DFT results

We ran HSE06 on monoclinic thallium thorium fluoride TlThF$_5$ [P2$_1$/c] and found that its calculated bandgap is 5.9 eV.

When 1T-MnO$_2$ [P$\bar{3}$m1] is calculated with r2SCAN+U, the calculated bandgap is 2.2 eV. In experiments on MnO2 (pyrolusite, P42/mnm), the band gap is 0.25 eV.

When Pt3S2 [P1] (no spin) is calculated with r²SCAN, the calculated bandgap is 0.0 eV.

When chalcopyrite AgAlS$_2$ [I$\bar{4}$2d] is calculated with HSE06, the calculated bandgap is 3.2 eV. In experiments on it, the band gap is 3.13 eV (chalcopyrite).

When orthorhombic copper selenide Cu$_2$Se$_3$ [Fdd2] is calculated with HSE06+D3, the calculated bandgap is 0.0 eV.

When Ac2HgO2 [I4/mmm] is calculated with r²SCAN, the calculated bandgap is 0.0 eV.

When Hg3BeSe4 [I-42m] (start: HSE06) is calculated with G0W0@HSE06 with spin-orbit coupling, the calculated bandgap is 1.0 eV.

We ran optB86b-vdW on CSe2 [Cmce] and found that its calculated bandgap is 1.7 eV.

We ran HSE06 on orthorhombic CrO$_4$V and found that its calculated bandgap is 3.7 eV. Experimentally, CrO4V (Cmcm) has an optical gap of 2.62 eV (from a Tauc plot for direct transitions, at room temperature, by optical absorption, on a pressed polycrystalline pellet).

When BaLaGaO4 [P212121] (start: r²SCAN) is calculated with GW (G0W0@r2SCAN), the calculated bandgap is 6.3 eV.

When wurtz-stannite CdCu$_2$Se$_4$Si is calculated with DD-RSH-CAM with spin-orbit coupling, the calculated bandgap is 2.1 eV.

We ran PBE0 on orthorhombic CaO$_3$Zr and found that its calculated bandgap is 6.4 eV.

We ran HSE06 on tetragonal silver mercury oxide Ag$_2$HgO$_2$ [P4$_3$2$_1$2] and found that its calculated bandgap is 1.5 eV.

We ran r2SCAN+U on monoclinic magnesium ruthenium oxide Mg$_2$Ru$_3$O$_8$ [C2/m] and found that its calculated bandgap is 1.4 eV.

When Cu2InGaTe4 [I-4] is calculated with HSE06, the calculated bandgap is 1.2 eV. When Cu2InGaTe4 (alloy, I-42d) is measured, the band gap is 1.27 eV (film, optical absorption).

When CuGaGeTe4 [I-4] is calculated with HSE06, the calculated bandgap is 0.9 eV.

When trigonal Bi$_2$Ge$_2$Se$_5$ [P$\bar{3}$m1] is calculated with HSE06, the calculated bandgap is 0.8 eV.

When Ho2CdTe4 [Fd-3m] is calculated with r²SCAN (remark: 4f levels left out), the calculated bandgap is 0.3 eV.

We ran G0W0 with spin-orbit coupling on cubic lutetium gallium oxide Lu$_3$Ga$_5$O$_{12}$ [Ia$\bar{3}$d] and found that its calculated bandgap is 5.9 eV. Experiment gives it an optical gap of 5.53 eV (295 K, absorption onset).

When double perovskite SmBa<sub>2</sub>SbO<sub>6</sub> is calculated with HSE06 (remark: 4f levels left out), the calculated bandgap is 5.7 eV.

We ran r²SCAN on Ba2CdGe3 [Fmmm] and found that its calculated bandgap is 0.0 eV.

We ran HSE06 on trigonal barium cadmium niobium oxide Ba$_3$CdNb$_2$O$_9$ [P$\bar{3}$m1] and found that its calculated bandgap is 4.5 eV.

When trigonal lithium titanium oxide Li$_2$Ti$_4$O$_9$ [P$\bar{3}$c1] is calculated with r2SCAN+rVV10, the calculated bandgap is 3.5 eV.

We ran DD-r2SCANH with spin-orbit coupling on tetragonal ClF$_2$IPb$_2$ [P4/nmm] and found that its calculated bandgap is 3.2 eV.

We ran an optimally tuned hybrid on α-AlLiO$_2$ [R$\bar{3}$m] and found that its calculated bandgap is 10.2 eV.

We ran HSE06 on monoclinic bismuth tantalum oxide BiTa$_3$O$_9$ [P2$_1$/m] and found that its calculated bandgap is 4.3 eV.

We ran DD-r2SCANH with spin-orbit coupling on triclinic Li$_3$Nb$_3$O$_{12}$Te [P1] and found that its calculated bandgap is 4.7 eV.

When ferroelectric LiO$_3$Ta is calculated with G0W0 with spin-orbit coupling, the calculated bandgap is 5.8 eV. When it is measured, the band gap is 4.5 eV (UV absorption edge).

When ErBiO3 [R3c] is calculated with r²SCAN (remark: 4f levels left out), the calculated bandgap is 3.6 eV.

We ran G0W0 with spin-orbit coupling on trirutile-type MgO$_6$Ta$_2$ and found that its calculated bandgap is 4.8 eV. In experiments on MgO6Ta2 (P42/mnm), the optical gap is 4.28 eV (at an unstated temperature, from the absorption edge in transmission, on a single crystal).

When cubic barium tin iridium oxide Ba$_2$SnIrO$_6$ [Fm$\bar{3}$m] is calculated with r²SCAN, the calculated bandgap is 0.0 eV.

When LiNO3 [R-3c] is calculated with HSE06, the calculated bandgap is 5.2 eV.